Task: estimate the DFT-PBEsol result for CaCu2Ge2 (I4/mmm).
Answer: electronic DOS in a window of about ±0.2 eV centered on the Fermi energy 0.304 states/eV per atom, Drude plasma energy ħω_p averaged over directions 6.031 eV, ω_p (basal plane) 5.434 eV, c-axis unscreened plasma energy 7.076 eV, direction-averaged ρλ 12.27 10⁻¹⁶ Ω m² and resistivity–mean free path product in the basal plane 14.58 10⁻¹⁶ Ω m²

Task: estimate the rSCAN result for ZrSi (Cmmm) (started as Pmm2).
Answer: average volume per atom 18.2 Å³/atom
When ZrSi (Cmcm) is measured, the volume is 17.49 Å³/atom (diffraction).

Q: What does DFT-r2SCAN give for Ag3Cu3Sn2 (Pmm2) (-1% (001) biaxial strain) (remark: doubtful)?
A: The strain energy per atom is 1.004 meV atom⁻¹.

Q: What does DFT-r2SCAN give for PbZn4SeTe4 (R3m)?
A: The average volume per atom is 30.2 Å³/atom.

Task: estimate the DFT-PBEsol result for hexagonal La2O3 (P-3m1) (at 6 GPa).
Answer: a 3.875 Å, c 5.846 Å, density ρ 7.115 g cm⁻³, nearest-neighbor distance averaged over all atoms 2.391 Å, shortest La–X distance (X in the first shell) 2.328 Å and longest center-to-vertex distance in the La coordination polyhedron 2.645 Å
Experiment gives La2O3 (P-3m1 lanthanum oxide) a = 3.937, c = 6.132 Å (powder XRD). Experiment gives La2O3 (P-3m1) at ambient pressure a density of 6.51 g/cm³ (approximate).

Task: estimate the DFT-PBEsol result for YScTa2O8 (P2) (+0.5% (001) biaxial strain) (remark: doubtful).
Answer: electron effective mass m* 1.81 m0

Q: What does PBE+D3(BJ) give for CuI (P3m1) ((0001) in-plane biaxial strain of +2%, no out-of-plane cell relaxation)?
A: The direction-averaged hole mass m_h (harmonic mean) is 0.676 m0, the strain energy per atom is 5.019 meV atom⁻¹ and the avg. in-plane stress (+ = tension) is 1.532 GPa.
As measured, unstrained CuI (γ, F-43m) has a hole mass of 1.4 m_e.

Task: estimate the PBE+D3(BJ) result for Ge3Si3N8 (P-6) (remark: doubtful).
Answer: direction-averaged hole mass m_h (harmonic mean) 5.141 m0

Q: What does DFT-PBEsol give for TaWMoP3 (P3m1)?
A: The average volume per atom is 14.6 Å³/atom.

Task: estimate the DFT (LDA) result for Cr4GaSiC2 (P-6m2).
Answer: electronic DOS in a window of about ±0.2 eV centered on the Fermi energy 0.836 states/eV per atom

Task: estimate the DFT-PBEsol result for Mg3Cu5O8 (Pm).
Answer: ΔE_f -1.27 eV/atom

Task: estimate the r2SCAN+rVV10 result for GaGe2SbTe5 (P3m1).
Answer: ΔE_f -0.10 eV/atom

Q: What does optB88-vdW give for CoPt2Ni (Pmmm)?
A: The electronic DOS in a window of about ±0.2 eV centered on the Fermi energy is 1.227 states/eV per atom, the mean Fermi velocity ⟨v_F⟩ is 2.982 10⁵ m/s, the spin polarisation in the vicinity of the Fermi level is -52.98 % and the max. atomic spin moment m_s is 1.890 Bohr magnetons.

Task: estimate the vdW-DF-cx result for Ti3InN (Pm-3m).
Answer: average volume per atom 14.5 Å³/atom

Task: estimate the SevenNet-l3i5 (machine-learned potential) result for Pb2SnTiO6 (P4/mmm).
Answer: elastic stiffness coefficient c44 81.38 GPa

Task: estimate the DFT-PBE result for ZrTiO4 (I-4m2) (-1.5% uniaxial deformation along [001]).
Answer: electron effective mass m* 0.76 m0